## 2H-PbI2 (space group P-3m1)
r²SCAN+rVV10 results
E_f: -0.73 eV atom⁻¹
measured: formation enthalpy = -41.85 kcal/mol (CdI2 type, 298 K)

## tetragonal HoHfN2 (space group P4/mmm)
r2SCAN results
E_f: -1.94 eV atom⁻¹

## orthorhombic WReSiB (space group Pmmm)
r2SCAN results
E_f: -0.30 eV atom⁻¹

## tetragonal YMg2Si2 (space group P4/mmm)
LDA results
E_f: -0.43 eV atom⁻¹

## Ba2ScSn2 (space group Cmmm)
r2SCAN results
E_f: -0.72 eV atom⁻¹

## rhombohedral sodium hexachlorostannate(IV) (space group R-3)
r²SCAN+rVV10 results
E_f: -1.64 eV atom⁻¹

## orthorhombic NaGe2N3 (space group Cmc2_1)
r2SCAN results
E_f: -0.34 eV atom⁻¹

## cubic PdInGa (space group F-43m)
PBEsol results
E_f: -0.39 eV atom⁻¹

## hexagonal Y5Sn3 (space group P6_3/mcm)
r2SCAN results
E_f: -0.87 eV atom⁻¹
measured: formation enthalpy = -582.4 kJ/mol (calorimetry)

## orthorhombic La2NiPd (space group Amm2)
r2SCAN results
E_f: -0.54 eV atom⁻¹

## SrBe2S3 (space group Cmcm)
r²SCAN+rVV10 results
E_f: -1.54 eV atom⁻¹

## Sr2CoNbO6 (space group Fm-3m)
r2SCAN results
E_f: -2.77 eV atom⁻¹

## orthorhombic CaPdAl2 (space group Cmcm)
r2SCAN results
E_f: -0.70 eV atom⁻¹

## antiperovskite Lu3InN (space group Pm-3m)
PBE results
E_f: -0.96 eV atom⁻¹

## cubic Cs2CaMgCl6 (space group Fm-3m)
r²SCAN+rVV10 results
E_f: -2.52 eV atom⁻¹

## RhPt2Zn (space group P2/m)
r2SCAN results
E_f: -0.29 eV atom⁻¹